{"compound": "P", "space_group": "P2/m", "system": "uniaxial strain ε = +1% along [010]", "method": "r2SCAN+D3(BJ)", "lowest optical phonon frequency at Γ (imaginary shown as negative) [cm^-1]": 158.3}
{"compound": "AlRuNb4C2", "space_group": "P-6m2", "method": "PET-OMat-S (machine-learned potential)", "remark": "without LO-TO splitting", "highest phonon wavenumber at q = 0 (without LO–TO splitting) [cm^-1]": 628}
{"compound": "Ga3Ni2Co", "space_group": "P4/mmm", "system": "at p = 4 GPa", "method": "SevenNet-0 (machine-learned potential)", "lowest optical phonon frequency at Γ (imaginary shown as negative) [cm^-1]": 102.8}
{"compound": "ZnRuZr2", "space_group": "P4/mmm", "method": "PBEsol", "DOS within ~0.2 eV of E_F [states/eV per atom]": 0.485, "polycrystalline shear modulus in the Voigt-Reuss-Hill approximation [GPa]": 55.39, "isotropic Young's modulus in the Voigt–Reuss–Hill (VRH) scheme [GPa]": 147.8, "single-crystal elastic constant C11 [GPa]": 234.4, "single-crystal elastic constant C12 [GPa]": 113.7, "single-crystal elastic constant C13 [GPa]": 118.7}
{"compound": "Hf3C2", "space_group": "R-3m", "method": "MACE-MPA-0 (machine-learned potential)", "E_f [eV/atom]": -0.86}
{"compound": "Ga5CuY", "space_group": "P4/mmm", "method": "r2SCAN", "E_f [eV/atom]": -0.34}
{"compound": "CdMgLi2N2", "space_group": "R3m", "system": "same cell size and shape as Li2MgZnN2", "method": "CAM-B3LYP", "calculated E_g [eV]": 5.23}
{"compound": "ordered Ba0.5Sr0.5C2", "space_group": "P-1", "method": "PBEsol", "E_f [eV/atom]": 0.10}
{"compound": "MgZnO2", "space_group": "P-4m2", "system": "-2% biaxial strain in the (001) plane", "method": "PBEsol", "lowest optical phonon frequency at Γ (imaginary shown as negative) [cm^-1]": 102.3, "average lattice thermal conductivity at room temperature [W/(m K)]": 32.51, "κ_L (⊥ c, 300 K) [W/(m K)]": 37.53, "κ_L along the c axis at room temperature [W/(m K)]": 22.48, "isotopically pure lattice thermal conductivity κ_pure at room temperature, averaged over x, y and z [W/(m K)]": 34.79}
{"compound": "Cu2Lu2S2TeSe", "space_group": "Cm", "method": "PBEsol", "lowest optical phonon frequency at Γ (imaginary shown as negative) [cm^-1]": 58.76}
{"compound": "AlCsSbH", "space_group": "R3m", "method": "PBEsol", "calculated E_g [eV]": 1.74}
{"compound": "Mo2CuRh", "space_group": "P4/mmm", "method": "r2SCAN", "volumetric mass density [g/cm3]": 10.59, "average nearest-neighbor distance ⟨d_NN⟩ [angstrom]": 2.657, "cell parameter a [angstrom]": 3.758, "cell length c [angstrom]": 3.978, "average of the 12 shortest interatomic distances from the Cu site [angstrom]": 2.710}
{"compound": "AlLuIn2Se4S2", "space_group": "P1", "method": "PBEsol", "electron effective mass [mₑ]": 0.14}
{"compound": "Au2RbCsF8", "space_group": "Imm2", "method": "PBEsol", "remark": "doubtful", "electron effective mass [mₑ]": 2.70}
{"compound": "Al", "space_group": "Fm-3m", "system": "-2.4% uniaxial strain along [111]", "method": "PBEsol", "DOS within ~0.2 eV of E_F [states/eV per atom]": 0.379, "mean Fermi velocity ⟨v_F⟩ [10⁵ m/s]": 14.90, "free-carrier plasma energy averaged over all directions [eV]": 12.46, "ab-plane unscreened plasma frequency [eV]": 12.63, "Drude ħω_p (c-axis component) [eV]": 12.11, "orientationally averaged ρλ figure of merit [10⁻¹⁶ Ω m²]": 4.952, "observed": "unstrained Al (Fm-3m): plasma energy 14.8 eV, plasma energy 12.5 eV (298 K, intraband Drude strength, optical), product of resistivity and mean free path 7.6 10⁻¹⁶ Ω m² (single crystal, by Fuchs' model, residual resistivity against thickness); unstrained Al (fcc, Fm-3m): plasma energy 14.75 eV (optical)"}
{"compound": "GaCu2Zr", "space_group": "Fm-3m", "method": "rev-vdW-DF2", "average volume per atom [Å³/atom]": 14.9}
{"compound": "monoclinic HfO2", "space_group": "P21/c", "system": "at 4 GPa", "method": "r2SCAN", "average volume per atom [Å³/atom]": 11.3, "observed": "HfO2 (P21/c) at ambient pressure: volume 11.53 Å³/atom (diffraction)"}
{"compound": "Zr3S2Se4", "space_group": "R3", "method": "SevenNet-l3i5+D3(BJ) (machine-learned potential)", "average volume per atom [Å³/atom]": 23.9}
{"compound": "PtAl7", "space_group": "Fm-3m", "method": "r2SCAN", "average volume per atom [Å³/atom]": 15.3}
{"compound": "RuB", "space_group": "P63/mmc", "method": "r2SCAN", "volumetric mass density [g/cm3]": 9.215, "average nearest-neighbor distance ⟨d_NN⟩ [angstrom]": 2.118, "cell parameter a [angstrom]": 3.384, "cell length c [angstrom]": 4.067, "average of the 6 shortest interatomic distances from the Ru site [angstrom]": 2.202}
{"compound": "InCd2LiSe4", "space_group": "I-42m", "method": "r2SCAN", "harmonic average of the effective mass of holes over crystal directions [mₑ]": 0.378, "maximum phonon frequency at Γ (simulation cell) [cm^-1]": 326.3}
{"compound": "ordered Zn0.5Hg0.5Se", "space_group": "Cm", "method": "LDA", "lowest optical phonon frequency at Γ (imaginary shown as negative) [cm^-1]": 20.21}
{"compound": "VSc2PO8", "space_group": "I-4m2", "method": "r2SCAN", "average volume per atom [Å³/atom]": 11.2}
{"compound": "Sc2Ba3S6", "space_group": "I4/mmm", "system": "same cell size and shape as Ba3Lu2S6", "method": "r2SCAN", "lowest optical phonon frequency at Γ (imaginary shown as negative) [cm^-1]": 38.23, "mean clamped-ion dielectric constant": 5.041, "mean long-wavelength refractive index": 2.245}
{"compound": "LiHSe", "space_group": "Cc", "system": "uniaxial strain ε = +1.6% along [001]", "method": "r2SCAN", "remark": "without LO-TO splitting", "highest phonon wavenumber at q = 0 (without LO–TO splitting) [cm^-1]": 2360}
{"compound": "IrRuSrAs2", "space_group": "I-4m2", "system": "same cell size and shape as BaRuIrAs2", "method": "r2SCAN", "calculated E_g [eV]": 0.00}
{"compound": "Ga2Al5As5Bi2", "space_group": "R3m", "method": "HSE06", "calculated E_g [eV]": 0.00}
{"compound": "TaSi", "space_group": "Pnma", "method": "LDA (VWN)", "DOS within ~0.2 eV of E_F [states/eV per atom]": 0.537}
{"compound": "RhBaAs2", "space_group": "R-3m", "method": "SevenNet-0 (machine-learned potential)", "remark": "doubtful: it relaxed to a cell whose proportions differ from the given one's by over 8%", "lowest optical phonon frequency at Γ (imaginary shown as negative) [cm^-1]": 56.24}
{"compound": "K2BaPtO4", "space_group": "I-4m2", "method": "PBEsol", "lowest optical phonon frequency at Γ (imaginary shown as negative) [cm^-1]": 76.25}
{"compound": "RuCuGa2", "space_group": "P4/mmm", "system": "on the lattice of RuIrGa2", "method": "r2SCAN", "DOS within ~0.2 eV of E_F [states/eV per atom]": 0.431, "mean Fermi velocity ⟨v_F⟩ [10⁵ m/s]": 6.066, "free-carrier plasma energy averaged over all directions [eV]": 6.102, "ab-plane unscreened plasma frequency [eV]": 6.463, "Drude ħω_p (c-axis component) [eV]": 5.307, "orientationally averaged ρλ figure of merit [10⁻¹⁶ Ω m²]": 9.624}
{"compound": "ScMgNO", "space_group": "P4/mmm", "system": "at p = 12 GPa", "method": "r2SCANh", "calculated E_g [eV]": 1.87}